Relaxed structures from a DFT study of Co on Si's site in Si2CN4 (Aea2)

They can include metastable forms and reference structures, such as a clean host or a free molecule. Learned potentials proposed many of the starting structures, and made any amorphous part.

A periodic cell (C12CoN48Si23, charge -2, net moment 3 μB), relaxed in DD-RSH-CAM:
84
Lattice="10.9346 0 0 5.4673 -6.963 -7.2743 5.4673 6.963 -7.2743" pbc="T T T"
C 16.392 0.031 -14.363
C 10.749 -0.203 -14.174
N 19.376 -1.17 -11.955
N 13.874 -1.132 -11.9
C 13.653 0.043 -11.86
C 19.152 0.001 -11.945
N 18.906 1.165 -11.882
N 13.44 1.21 -11.765
Si 7.688 -4.15 -9.741
Si 13.172 -4.12 -9.687
Si 15.916 -2.874 -9.706
Si 10.416 -2.809 -9.703
Si 16.941 2.777 -9.697
Si 11.466 2.857 -9.714
Si 8.705 4.132 -9.655
Si 14.237 4.157 -9.666
N 16.221 -1.207 -9.474
N 10.734 -1.148 -9.532
C 10.939 0.026 -9.527
C 16.413 -0.038 -9.509
N 16.601 1.143 -9.507
N 11.139 1.203 -9.483
N 17.117 -3.852 -9.142
N 11.664 -3.729 -8.938
N 8.933 -3.221 -8.947
N 14.399 -3.208 -8.927
N 7.501 3.148 -8.917
N 12.96 3.248 -8.936
N 15.718 3.698 -8.924
N 10.228 3.766 -8.922
Si 11.495 -4.109 -7.266
Si 8.754 -2.872 -7.258
Si 14.182 -2.743 -7.262
N 13.526 -1.16 -7.266
Si 7.695 2.765 -7.254
Si 13.129 2.846 -7.275
Si 15.93 4.051 -7.253
Si 10.389 4.169 -7.267
Co 5.865 -4.272 -7.229
C 13.498 0.023 -7.175
N 11.119 -5.757 -7.075
N 8.446 -1.195 -7.115
C 8.297 -0.02 -7.09
N 13.448 1.211 -7.055
N 10.732 5.817 -7.066
N 8.168 1.168 -7.025
N 5.529 5.561 -6.91
N 16.026 -6.015 -6.835
N 7.649 -3.796 -6.458
N 12.99 -3.765 -6.504
N 10.304 -3.144 -6.512
N 6.17 3.018 -6.51
N 11.632 3.247 -6.517
N 14.391 3.741 -6.537
N 8.879 3.794 -6.52
N 15.604 -2.862 -6.432
Si 14.247 4.145 -4.883
Si 8.736 4.193 -4.852
Si 7.682 -4.094 -4.842
Si 13.151 -4.143 -4.84
Si 10.424 -2.795 -4.835
Si 4.887 -2.733 -4.806
Si 6.034 2.795 -4.823
Si 11.487 2.859 -4.843
N 11.134 1.206 -4.664
N 10.778 -1.151 -4.594
C 10.957 0.029 -4.647
N 5.73 1.179 -4.489
C 5.454 0.022 -4.423
N 5.183 -1.128 -4.29
N 13.031 3.196 -4.155
N 11.642 -3.758 -4.08
N 6.16 -3.694 -4.091
N 8.93 -3.168 -4.051
N 7.527 3.232 -4.081
N 4.805 3.766 -4.1
N 10.241 3.81 -4.13
N 3.413 -3.222 -4.028
N 2.667 1.162 -2.311
C 2.75 -0.021 -2.234
C 8.254 0.017 -2.195
N 7.999 1.179 -2.235
N 2.839 -1.211 -2.123
N 8.498 -1.15 -2.125

A periodic cell (C12CoN48Si23, charge -3, net moment 2 μB), relaxed in DD-RSH-CAM with forces of up to 0.13 eV/Å left:
84
Lattice="10.9346 0 0 5.4673 -6.963 -7.2743 5.4673 6.963 -7.2743" pbc="T T T"
C 16.397 0.036 -14.378
C 10.705 -0.222 -13.945
N 19.385 -1.185 -11.952
N 13.867 -1.114 -11.901
C 19.131 -0.018 -11.943
C 13.639 0.064 -11.881
N 18.833 1.133 -11.874
N 13.426 1.229 -11.803
Si 7.682 -4.157 -9.727
Si 13.187 -4.111 -9.697
Si 15.933 -2.888 -9.68
Si 10.428 -2.815 -9.722
Si 16.939 2.785 -9.702
Si 11.47 2.865 -9.724
Si 8.712 4.12 -9.673
Si 14.233 4.149 -9.68
N 10.758 -1.151 -9.579
C 10.95 0.026 -9.564
N 16.239 -1.203 -9.477
C 16.416 -0.033 -9.503
N 11.137 1.205 -9.509
N 16.589 1.154 -9.493
N 17.118 -3.878 -9.154
N 8.949 -3.22 -8.967
N 11.675 -3.731 -8.949
N 14.391 -3.183 -8.941
N 7.503 3.15 -8.923
N 12.963 3.241 -8.933
N 15.717 3.711 -8.928
N 10.228 3.762 -8.917
Si 11.509 -4.102 -7.274
Si 8.766 -2.856 -7.279
Si 14.199 -2.731 -7.268
N 13.445 -1.168 -7.314
Si 7.702 2.781 -7.259
Si 13.118 2.838 -7.271
Si 15.928 4.062 -7.25
Si 10.389 4.172 -7.264
Co 5.8 -4.44 -7.185
N 8.522 -1.156 -7.18
C 13.444 0.012 -7.199
N 11.119 -5.752 -7.093
C 8.346 0.01 -7.121
N 13.417 1.201 -7.054
N 10.743 5.82 -7.08
N 8.206 1.197 -7.026
N 5.524 5.56 -6.903
N 13.009 -3.782 -6.516
N 7.649 -3.726 -6.485
N 10.328 -3.128 -6.527
N 15.608 -2.736 -6.453
N 6.174 3.011 -6.52
N 11.625 3.248 -6.508
N 14.387 3.722 -6.538
N 8.878 3.816 -6.521
N 5.036 -6.066 -6.406
Si 13.155 -4.161 -4.851
Si 7.65 -4.069 -4.896
Si 14.249 4.128 -4.884
Si 10.418 -2.803 -4.843
Si 4.893 -2.733 -4.84
Si 6.049 2.782 -4.832
Si 11.486 2.863 -4.825
Si 8.744 4.217 -4.85
N 11.115 1.206 -4.667
N 10.766 -1.152 -4.595
C 10.943 0.028 -4.648
N 5.785 1.161 -4.49
C 5.459 0.014 -4.402
N 5.146 -1.121 -4.247
N 13.042 3.175 -4.159
N 11.646 -3.757 -4.088
N 6.172 -3.651 -4.078
N 8.929 -3.177 -4.059
N 7.537 3.239 -4.091
N 4.811 3.743 -4.113
N 10.245 3.824 -4.126
N 3.427 -3.262 -4.036
C 2.767 -0.03 -2.252
N 2.7 1.153 -2.321
N 2.841 -1.224 -2.152
C 8.254 0.017 -2.205
N 8.029 1.187 -2.239
N 8.468 -1.157 -2.141

A periodic cell (C12CoN48Si23, charge +1, net moment 2 μB), relaxed in DD-RSH-CAM with forces of up to 0.11 eV/Å left:
84
Lattice="10.9346 0 0 5.4673 -6.963 -7.2743 5.4673 6.963 -7.2743" pbc="T T T"
C 10.886 -0.205 -14.304
C 16.391 0.013 -14.348
C 13.686 0.028 -11.966
N 13.503 1.211 -11.998
N 19.331 -1.172 -11.94
N 13.875 -1.144 -11.904
C 19.144 0.006 -11.938
N 18.951 1.18 -11.89
Si 7.759 -4.17 -9.762
Si 13.156 -4.145 -9.688
Si 10.44 -2.788 -9.713
Si 15.831 -2.767 -9.742
Si 11.452 2.848 -9.693
Si 16.948 2.798 -9.705
Si 8.711 4.137 -9.666
Si 14.22 4.161 -9.657
N 10.732 -1.151 -9.457
C 10.93 0.026 -9.502
C 16.477 -0.027 -9.478
N 16.665 1.139 -9.502
N 11.124 1.2 -9.503
N 16.296 -1.21 -9.407
N 17.142 -3.723 -9.041
N 11.654 -3.738 -8.937
N 8.924 -3.206 -8.945
N 14.4 -3.213 -8.923
N 7.495 3.184 -8.915
N 12.952 3.238 -8.942
N 15.698 3.671 -8.93
N 10.221 3.774 -8.925
Si 11.498 -4.148 -7.273
Si 8.822 -2.779 -7.292
Si 14.163 -2.752 -7.26
Si 7.678 2.786 -7.258
Si 13.115 2.84 -7.279
Si 15.892 3.997 -7.265
Si 10.39 4.167 -7.264
Co 5.798 -4.262 -7.182
N 13.662 -1.157 -7.161
N 11.124 -5.775 -7.063
C 8.215 -0.025 -7.054
C 13.554 0.027 -7.132
N 8.084 1.15 -7.06
N 13.427 1.206 -7.072
N 5.415 -5.98 -6.992
N 8.345 -1.216 -7.007
N 5.448 5.572 -7.03
N 10.713 5.805 -7.042
N 12.987 -3.764 -6.508
N 7.581 -3.727 -6.47
N 10.272 -3.197 -6.509
N 6.164 3.045 -6.495
N 11.623 3.231 -6.513
N 14.374 3.732 -6.522
N 8.88 3.77 -6.515
N 15.64 -2.982 -6.443
Si 11.478 2.833 -4.856
Si 8.722 4.162 -4.858
Si 14.225 4.162 -4.875
Si 7.694 -4.114 -4.754
Si 13.15 -4.145 -4.842
Si 10.427 -2.798 -4.833
Si 4.901 -2.745 -4.782
Si 6.012 2.798 -4.809
N 10.763 -1.155 -4.645
C 10.947 0.022 -4.64
N 11.127 1.201 -4.592
C 5.458 0.023 -4.468
N 5.658 1.195 -4.468
N 5.258 -1.148 -4.402
N 11.64 -3.762 -4.087
N 6.165 -3.726 -4.091
N 8.923 -3.168 -4.054
N 7.516 3.223 -4.076
N 13.01 3.191 -4.128
N 4.789 3.79 -4.099
N 10.237 3.792 -4.112
N 3.415 -3.202 -4.046
N 2.884 -1.179 -2.172
C 2.686 -0.012 -2.191
C 8.256 0.013 -2.187
N 2.475 1.169 -2.158
N 8.036 1.184 -2.199
N 8.483 -1.156 -2.135

A periodic cell (C12CoN48Si23, charge +1, net moment 4 μB), relaxed in DD-RSH-CAM with forces of up to 0.21 eV/Å left:
84
Lattice="10.9346 0 0 5.4673 -6.963 -7.2743 5.4673 6.963 -7.2743" pbc="T T T"
C 10.928 -0.201 -14.272
C 16.391 0.008 -14.342
N 13.456 1.21 -12.054
N 19.364 -1.162 -11.957
C 13.657 0.028 -12.002
N 13.834 -1.144 -11.943
C 19.153 0.013 -11.94
N 18.953 1.186 -11.893
Si 7.711 -4.155 -9.736
Si 13.165 -4.14 -9.677
Si 10.44 -2.802 -9.702
Si 15.881 -2.811 -9.719
Si 11.446 2.837 -9.68
Si 16.953 2.783 -9.71
Si 8.706 4.147 -9.659
Si 14.205 4.156 -9.659
N 10.753 -1.163 -9.457
N 16.201 -1.183 -9.457
C 10.943 0.014 -9.493
C 16.42 -0.016 -9.496
N 11.133 1.19 -9.491
N 16.637 1.153 -9.489
N 17.127 -3.783 -9.078
N 11.658 -3.75 -8.93
N 8.933 -3.206 -8.946
N 14.405 -3.219 -8.91
N 7.49 3.187 -8.909
N 12.95 3.233 -8.93
N 15.695 3.67 -8.93
N 10.218 3.769 -8.918
Si 11.49 -4.153 -7.265
Co 5.838 -4.144 -7.34
Si 8.824 -2.769 -7.303
Si 14.158 -2.758 -7.258
Si 7.685 2.793 -7.258
Si 13.104 2.831 -7.268
Si 15.865 3.922 -7.27
Si 10.39 4.162 -7.257
N 5.466 5.577 -7.161
N 11.125 -5.781 -7.05
N 13.689 -1.155 -7.133
C 13.575 0.027 -7.113
N 13.45 1.209 -7.059
N 8.361 -1.2 -7.008
C 8.206 -0.013 -7.045
N 8.05 1.16 -7.036
N 10.716 5.799 -7.04
N 5.468 -5.985 -6.858
N 12.976 -3.76 -6.502
N 7.566 -3.695 -6.473
N 10.267 -3.197 -6.507
N 6.176 3.101 -6.474
N 11.62 3.224 -6.509
N 14.369 3.738 -6.517
N 8.879 3.772 -6.513
N 15.619 -3.038 -6.427
Si 8.734 4.161 -4.851
Si 14.219 4.156 -4.856
Si 7.673 -4.106 -4.765
Si 13.144 -4.137 -4.836
Si 4.895 -2.763 -4.778
Si 10.418 -2.798 -4.834
Si 6.017 2.803 -4.787
Si 11.473 2.836 -4.844
N 10.747 -1.158 -4.632
C 10.939 0.02 -4.641
N 11.124 1.196 -4.608
N 5.26 -1.152 -4.451
C 5.463 0.019 -4.501
N 5.669 1.191 -4.495
N 11.633 -3.759 -4.086
N 6.157 -3.727 -4.073
N 8.911 -3.176 -4.053
N 7.523 3.224 -4.067
N 13.005 3.197 -4.123
N 4.793 3.795 -4.096
N 10.237 3.797 -4.111
N 3.409 -3.195 -4.038
C 2.74 -0.002 -2.186
C 8.261 0.009 -2.183
N 2.577 1.18 -2.165
N 8.05 1.18 -2.196
N 2.892 -1.182 -2.146
N 8.494 -1.161 -2.114

A periodic cell (C12CoN48Si23, net moment 3 μB), relaxed in DD-RSH-CAM with forces of up to 0.48 eV/Å left:
84
Lattice="10.9346 0 0 5.4673 -6.963 -7.2743 5.4673 6.963 -7.2743" pbc="T T T"
C 16.381 0.022 -14.362
C 10.813 -0.239 -14.185
N 19.356 -1.17 -11.956
N 13.874 -1.136 -11.893
C 13.69 0.038 -11.935
C 19.139 0.003 -11.946
N 13.524 1.223 -11.936
N 18.901 1.167 -11.883
Si 7.751 -4.172 -9.777
Si 13.159 -4.13 -9.693
Si 10.435 -2.791 -9.719
Si 15.844 -2.782 -9.736
Si 16.946 2.799 -9.706
Si 11.462 2.859 -9.701
Si 8.708 4.122 -9.671
Si 14.235 4.175 -9.651
N 10.701 -1.141 -9.483
C 10.927 0.031 -9.52
C 16.472 -0.03 -9.488
N 16.64 1.142 -9.518
N 11.148 1.202 -9.513
N 16.313 -1.214 -9.415
N 17.139 -3.757 -9.083
N 8.921 -3.213 -8.953
N 11.657 -3.727 -8.939
N 14.395 -3.2 -8.933
N 7.495 3.168 -8.915
N 12.962 3.25 -8.944
N 15.71 3.682 -8.923
N 10.222 3.771 -8.928
Si 11.502 -4.133 -7.273
Si 8.81 -2.795 -7.291
Si 14.183 -2.742 -7.257
Si 7.683 2.776 -7.258
Si 13.128 2.845 -7.283
Si 15.928 4.026 -7.252
Si 10.388 4.169 -7.271
Co 5.831 -4.311 -7.207
N 13.572 -1.159 -7.235
C 13.517 0.025 -7.161
N 11.12 -5.767 -7.087
C 8.242 -0.028 -7.073
N 8.162 1.154 -7.085
N 13.435 1.211 -7.059
N 10.697 5.814 -7.051
N 8.328 -1.222 -7.019
N 5.565 5.525 -6.947
N 5.179 -6.044 -6.823
N 7.622 -3.764 -6.466
N 12.988 -3.759 -6.512
N 10.277 -3.182 -6.512
N 6.162 2.989 -6.507
N 11.63 3.244 -6.522
N 14.387 3.741 -6.539
N 8.881 3.773 -6.519
N 15.629 -2.906 -6.441
Si 11.483 2.851 -4.865
Si 8.723 4.175 -4.863
Si 14.242 4.161 -4.893
Si 7.695 -4.101 -4.76
Si 13.149 -4.148 -4.848
Si 10.43 -2.789 -4.835
Si 4.89 -2.739 -4.805
Si 6.022 2.781 -4.817
N 10.773 -1.143 -4.651
C 10.948 0.036 -4.65
N 11.12 1.217 -4.608
C 5.454 0.017 -4.414
N 5.702 1.182 -4.425
N 5.208 -1.143 -4.328
N 13.022 3.193 -4.15
N 11.638 -3.756 -4.088
N 6.168 -3.71 -4.093
N 8.926 -3.142 -4.052
N 7.522 3.228 -4.084
N 4.794 3.771 -4.103
N 10.239 3.801 -4.121
N 3.415 -3.219 -4.044
N 2.876 -1.195 -2.172
C 2.694 -0.025 -2.213
C 8.263 0.025 -2.176
N 2.504 1.159 -2.209
N 8.021 1.191 -2.207
N 8.508 -1.141 -2.113

A periodic cell (C12CoN48Si23, net moment 5 μB), relaxed in DD-RSH-CAM with forces of up to 0.15 eV/Å left:
84
Lattice="10.9346 0 0 5.4673 -6.963 -7.2743 5.4673 6.963 -7.2743" pbc="T T T"
C 10.882 -0.173 -14.282
C 16.397 0.017 -14.347
N 19.382 -1.161 -11.958
N 13.849 -1.155 -11.906
C 13.639 0.021 -11.898
C 19.156 0.011 -11.943
N 13.407 1.188 -11.857
N 18.94 1.18 -11.899
Si 7.703 -4.152 -9.723
Si 13.167 -4.137 -9.674
Si 10.422 -2.803 -9.688
Si 15.893 -2.846 -9.711
Si 11.45 2.839 -9.698
Si 16.948 2.773 -9.71
Si 8.706 4.142 -9.657
Si 14.204 4.143 -9.685
N 10.756 -1.159 -9.489
N 16.234 -1.207 -9.467
C 10.941 0.018 -9.498
C 16.426 -0.035 -9.502
N 16.618 1.141 -9.492
N 11.125 1.195 -9.471
N 17.116 -3.827 -9.072
N 11.657 -3.748 -8.934
N 8.924 -3.205 -8.941
N 14.399 -3.211 -8.912
N 7.487 3.179 -8.91
N 12.948 3.24 -8.934
N 15.693 3.673 -8.936
N 10.221 3.766 -8.92
Co 5.908 -4.106 -7.265
Si 11.478 -4.132 -7.265
Si 8.759 -2.828 -7.262
Si 14.158 -2.755 -7.258
Si 7.699 2.79 -7.254
Si 13.106 2.838 -7.274
Si 15.868 3.941 -7.279
Si 10.393 4.168 -7.263
N 13.633 -1.152 -7.171
N 5.444 5.606 -7.18
N 11.121 -5.771 -7.059
N 8.437 -1.174 -7.077
C 8.258 -0.002 -7.075
C 13.562 0.032 -7.13
N 13.482 1.219 -7.055
N 8.087 1.179 -7.031
N 10.741 5.803 -7.045
N 5.385 -5.955 -6.862
N 12.976 -3.763 -6.505
N 7.586 -3.746 -6.475
N 10.277 -3.17 -6.51
N 6.182 3.124 -6.48
N 11.622 3.224 -6.507
N 8.887 3.788 -6.51
N 14.369 3.751 -6.518
N 15.613 -2.996 -6.43
Si 14.223 4.151 -4.85
Si 7.671 -4.11 -4.84
Si 13.142 -4.135 -4.84
Si 4.895 -2.758 -4.781
Si 10.411 -2.805 -4.839
Si 6.024 2.809 -4.795
Si 11.48 2.83 -4.839
Si 8.736 4.17 -4.842
N 10.745 -1.164 -4.599
C 10.948 0.011 -4.634
N 11.15 1.186 -4.624
C 5.452 0.025 -4.5
N 5.68 1.193 -4.528
N 5.222 -1.138 -4.416
N 11.634 -3.764 -4.085
N 6.155 -3.724 -4.084
N 8.914 -3.193 -4.064
N 7.526 3.214 -4.067
N 13.01 3.199 -4.122
N 4.796 3.788 -4.091
N 10.24 3.781 -4.111
N 3.406 -3.204 -4.036
C 2.747 -0.009 -2.209
C 8.254 0.004 -2.193
N 2.612 1.173 -2.226
N 8.036 1.175 -2.195
N 2.873 -1.193 -2.14
N 8.491 -1.166 -2.136

A periodic cell (C12CoN48Si23, charge +2, net moment 1 μB), relaxed in HSE06 with forces of up to 0.11 eV/Å left:
84
Lattice="10.9346 0 0 5.4673 -6.963 -7.2743 5.4673 6.963 -7.2743" pbc="T T T"
C 16.39 0.011 -14.319
C 10.871 -0.129 -14.208
N 13.523 1.217 -11.953
N 13.813 -1.163 -11.893
N 19.304 -1.176 -11.925
C 13.674 0.023 -11.939
C 19.133 0.011 -11.914
N 18.964 1.195 -11.857
Si 7.744 -4.178 -9.765
Si 13.144 -4.159 -9.714
Si 10.43 -2.79 -9.716
Si 15.844 -2.785 -9.738
Si 11.461 2.831 -9.688
Si 16.952 2.778 -9.726
Si 8.715 4.128 -9.675
Si 14.218 4.161 -9.676
C 10.927 0.018 -9.462
N 16.634 1.127 -9.499
N 11.115 1.2 -9.458
N 10.737 -1.166 -9.412
C 16.473 -0.05 -9.428
N 16.303 -1.239 -9.295
N 11.641 -3.764 -8.959
N 17.126 -3.772 -9.049
N 8.908 -3.198 -8.965
N 14.371 -3.199 -8.961
N 12.973 3.211 -8.957
N 15.715 3.689 -8.954
N 10.239 3.797 -8.951
N 7.508 3.147 -8.943
Co 5.958 -4.247 -7.255
Si 11.479 -4.157 -7.291
Si 8.805 -2.779 -7.308
Si 14.115 -2.761 -7.32
Si 7.695 2.792 -7.274
Si 13.115 2.846 -7.286
Si 15.872 3.991 -7.293
Si 10.397 4.167 -7.279
N 13.754 -1.153 -7.117
C 13.624 0.04 -7.088
N 5.384 5.648 -7.084
N 11.101 -5.766 -7.026
N 8.286 -1.225 -6.994
C 8.184 -0.024 -7.029
N 8.082 1.163 -7.019
N 13.491 1.222 -7.013
N 10.735 5.793 -7.012
N 5.378 -5.898 -6.751
N 7.591 -3.753 -6.498
N 12.995 -3.781 -6.529
N 10.278 -3.166 -6.53
N 15.63 -3.083 -6.473
N 6.174 3.114 -6.516
N 11.616 3.204 -6.532
N 8.883 3.787 -6.535
N 14.365 3.772 -6.54
Si 11.474 2.835 -4.863
Si 8.731 4.164 -4.869
Si 14.216 4.164 -4.872
Si 7.695 -4.113 -4.783
Si 13.137 -4.146 -4.848
Si 4.915 -2.779 -4.764
Si 10.422 -2.786 -4.846
Si 6.015 2.827 -4.827
N 5.298 -1.162 -4.636
N 10.8 -1.16 -4.617
C 5.466 0.027 -4.606
C 10.938 0.031 -4.614
N 11.074 1.223 -4.557
N 5.635 1.206 -4.532
N 6.159 -3.755 -4.097
N 11.624 -3.778 -4.109
N 3.407 -3.181 -4.074
N 8.904 -3.13 -4.082
N 7.53 3.193 -4.105
N 13.018 3.164 -4.145
N 4.799 3.817 -4.116
N 10.257 3.831 -4.127
N 2.865 -1.204 -2.151
C 2.687 -0.024 -2.175
C 8.259 0.003 -2.155
N 8.037 1.179 -2.185
N 8.498 -1.17 -2.064
N 2.495 1.165 -2.134

A periodic cell (C12CoN48Si23, charge +1, net moment 4 μB), relaxed in HSE06 with forces of up to 0.13 eV/Å left:
84
Lattice="10.9346 0 0 5.4673 -6.963 -7.2743 5.4673 6.963 -7.2743" pbc="T T T"
C 10.917 -0.165 -14.278
C 16.398 0.009 -14.317
C 13.656 0.03 -11.97
N 13.487 1.221 -12.014
N 13.808 -1.154 -11.904
N 19.331 -1.172 -11.921
C 19.144 0.012 -11.91
N 18.966 1.195 -11.855
Si 7.706 -4.159 -9.735
Si 13.158 -4.144 -9.695
Si 10.429 -2.803 -9.713
Si 15.871 -2.817 -9.722
Si 11.448 2.833 -9.691
Si 16.948 2.778 -9.719
Si 8.711 4.144 -9.669
Si 14.202 4.154 -9.68
C 10.942 0.011 -9.468
C 16.428 -0.027 -9.457
N 11.112 1.197 -9.459
N 16.612 1.155 -9.452
N 10.771 -1.176 -9.427
N 16.242 -1.208 -9.404
N 17.102 -3.814 -9.07
N 11.641 -3.773 -8.955
N 8.911 -3.174 -8.967
N 15.701 3.693 -8.951
N 14.376 -3.189 -8.942
N 7.501 3.162 -8.936
N 12.963 3.206 -8.949
N 10.23 3.785 -8.936
Co 5.906 -4.166 -7.314
Si 11.484 -4.15 -7.281
Si 8.797 -2.786 -7.308
Si 14.155 -2.766 -7.284
Si 7.689 2.796 -7.271
Si 13.115 2.836 -7.276
Si 15.873 3.97 -7.289
Si 10.393 4.163 -7.269
N 5.497 5.605 -7.176
N 13.695 -1.162 -7.102
C 13.609 0.032 -7.082
N 11.106 -5.768 -7.022
N 8.341 -1.208 -6.992
C 8.211 -0.013 -7.031
N 8.087 1.173 -7.018
N 13.512 1.223 -7.018
N 10.749 5.789 -7.011
N 5.418 -5.942 -6.849
N 12.991 -3.783 -6.523
N 7.544 -3.705 -6.502
N 10.272 -3.172 -6.528
N 15.641 -3.058 -6.456
N 6.165 3.094 -6.503
N 11.614 3.2 -6.524
N 8.875 3.792 -6.528
N 14.364 3.78 -6.534
Si 8.731 4.166 -4.859
Si 14.216 4.158 -4.859
Si 7.668 -4.099 -4.807
Si 13.136 -4.141 -4.847
Si 4.901 -2.774 -4.784
Si 10.413 -2.8 -4.846
Si 6.018 2.808 -4.811
Si 11.471 2.833 -4.849
N 10.776 -1.172 -4.603
C 10.94 0.017 -4.618
N 11.1 1.205 -4.581
N 5.278 -1.165 -4.475
C 5.459 0.018 -4.522
N 5.643 1.2 -4.506
N 6.146 -3.759 -4.094
N 11.618 -3.782 -4.104
N 3.397 -3.18 -4.062
N 8.895 -3.156 -4.08
N 7.528 3.202 -4.09
N 13.012 3.173 -4.133
N 4.803 3.809 -4.117
N 10.247 3.82 -4.126
C 2.738 -0.006 -2.177
C 8.253 0.005 -2.166
N 2.609 1.187 -2.157
N 8.058 1.186 -2.181
N 2.861 -1.196 -2.132
N 8.466 -1.174 -2.09

A periodic cell (C12CoN48Si23, net moment 5 μB), relaxed in HSE06 with forces of up to 0.17 eV/Å left:
84
Lattice="10.9346 0 0 5.4673 -6.963 -7.2743 5.4673 6.963 -7.2743" pbc="T T T"
C 16.394 0.009 -14.33
C 10.893 -0.091 -14.24
N 19.326 -1.182 -11.894
C 13.67 0.011 -11.883
C 19.135 0.002 -11.901
N 13.51 1.198 -11.869
N 18.938 1.182 -11.854
N 13.835 -1.176 -11.85
Si 7.708 -4.167 -9.734
Si 13.148 -4.143 -9.704
Si 10.416 -2.806 -9.707
Si 15.872 -2.822 -9.717
Si 11.464 2.834 -9.703
Si 16.937 2.794 -9.709
Si 8.716 4.133 -9.686
Si 14.212 4.151 -9.693
C 10.936 0.013 -9.478
C 16.424 -0.024 -9.468
N 11.119 1.197 -9.458
N 16.586 1.161 -9.46
N 10.752 -1.172 -9.448
N 16.261 -1.212 -9.422
N 11.638 -3.767 -8.952
N 17.106 -3.816 -9.046
N 8.902 -3.188 -8.963
N 12.973 3.207 -8.953
N 15.715 3.739 -8.952
N 14.374 -3.195 -8.949
N 7.506 3.159 -8.945
N 10.235 3.781 -8.945
Co 5.937 -4.177 -7.27
Si 11.47 -4.138 -7.279
Si 8.747 -2.82 -7.288
Si 14.158 -2.777 -7.286
Si 7.686 2.792 -7.275
Si 13.14 2.84 -7.283
Si 15.901 4.078 -7.282
Si 10.4 4.155 -7.276
N 13.653 -1.174 -7.126
C 13.595 0.022 -7.093
N 11.092 -5.767 -7.042
N 8.344 -1.204 -7.012
C 8.236 -0.011 -7.049
N 8.132 1.181 -7.037
N 13.523 1.216 -7.018
N 5.454 5.671 -7.035
N 10.757 5.786 -7.02
N 5.418 -5.859 -6.845
N 7.567 -3.788 -6.505
N 12.985 -3.791 -6.527
N 10.26 -3.163 -6.53
N 15.653 -3.018 -6.482
N 6.16 3.089 -6.526
N 11.628 3.197 -6.529
N 8.879 3.8 -6.533
N 14.374 3.791 -6.54
Si 13.133 -4.149 -4.851
Si 10.41 -2.803 -4.851
Si 11.477 2.832 -4.855
Si 8.733 4.16 -4.858
Si 14.223 4.154 -4.869
Si 7.668 -4.132 -4.834
Si 4.916 -2.776 -4.806
Si 6.015 2.809 -4.838
N 10.775 -1.171 -4.603
C 10.945 0.016 -4.621
N 11.113 1.203 -4.589
C 5.458 0.016 -4.514
N 5.667 1.194 -4.517
N 5.247 -1.161 -4.445
N 6.151 -3.754 -4.1
N 11.62 -3.779 -4.102
N 3.408 -3.196 -4.08
N 8.898 -3.166 -4.094
N 7.525 3.191 -4.102
N 13.01 3.177 -4.132
N 4.798 3.795 -4.11
N 10.251 3.803 -4.119
C 2.733 -0.019 -2.197
C 8.234 0.005 -2.185
N 2.618 1.175 -2.198
N 8.037 1.187 -2.193
N 2.848 -1.21 -2.144
N 8.433 -1.176 -2.127

A periodic cell (C12CoN48Si23, charge +1, net moment 4 μB), relaxed in DD-RSH-CAM:
84
Lattice="10.9346 0 0 5.4673 -6.963 -7.2743 5.4673 6.963 -7.2743" pbc="T T T"
C 10.807 -0.156 -14.294
C 16.406 0.006 -14.333
N 19.374 -1.158 -11.953
N 13.826 -1.157 -11.887
C 13.636 0.019 -11.911
C 19.158 0.014 -11.935
N 13.422 1.192 -11.908
N 18.957 1.188 -11.891
Si 13.154 -4.152 -9.691
Si 7.698 -4.142 -9.734
Si 10.423 -2.811 -9.684
Si 15.873 -2.821 -9.724
Si 11.451 2.818 -9.672
Si 16.948 2.779 -9.706
Si 8.709 4.149 -9.653
Si 14.203 4.145 -9.672
N 10.773 -1.176 -9.46
C 10.947 0.002 -9.48
C 16.417 -0.026 -9.483
N 16.63 1.145 -9.49
N 11.124 1.181 -9.46
N 16.203 -1.195 -9.424
N 17.101 -3.797 -9.081
N 11.654 -3.766 -8.929
N 8.919 -3.203 -8.938
N 14.377 -3.202 -8.93
N 7.487 3.196 -8.915
N 12.951 3.227 -8.927
N 15.694 3.679 -8.931
N 10.222 3.766 -8.922
Co 6.062 -4.205 -7.31
Si 11.477 -4.154 -7.262
Si 8.784 -2.804 -7.267
Si 14.106 -2.751 -7.305
Si 7.692 2.797 -7.26
Si 13.102 2.847 -7.265
Si 15.861 3.949 -7.278
Si 10.389 4.163 -7.259
N 5.413 5.626 -7.178
N 8.457 -1.166 -7.062
N 13.792 -1.137 -7.096
C 8.254 0.005 -7.07
C 13.625 0.044 -7.095
N 13.464 1.215 -7.051
N 11.144 -5.783 -7.032
N 8.052 1.178 -7.034
N 10.736 5.797 -7.042
N 5.265 -5.936 -6.876
N 12.992 -3.762 -6.502
N 7.586 -3.709 -6.453
N 10.281 -3.185 -6.503
N 6.177 3.137 -6.487
N 11.615 3.219 -6.506
N 14.368 3.748 -6.515
N 8.879 3.789 -6.513
N 15.612 -3.094 -6.433
Si 7.685 -4.109 -4.808
Si 13.137 -4.14 -4.827
Si 10.417 -2.797 -4.833
Si 6.014 2.822 -4.807
Si 11.469 2.834 -4.838
Si 8.725 4.171 -4.847
Si 14.219 4.155 -4.849
Si 4.918 -2.772 -4.724
N 5.285 -1.156 -4.607
N 10.754 -1.159 -4.611
C 5.471 0.023 -4.604
C 10.943 0.018 -4.63
N 5.655 1.192 -4.567
N 11.133 1.195 -4.605
N 11.639 -3.755 -4.08
N 6.157 -3.744 -4.065
N 8.919 -3.185 -4.055
N 7.516 3.205 -4.079
N 13.004 3.2 -4.126
N 4.788 3.783 -4.085
N 10.232 3.797 -4.116
N 3.417 -3.2 -4.042
N 2.911 -1.174 -2.174
C 2.736 0.004 -2.2
C 8.252 0.001 -2.19
N 2.554 1.182 -2.174
N 8.045 1.173 -2.199
N 8.477 -1.17 -2.125
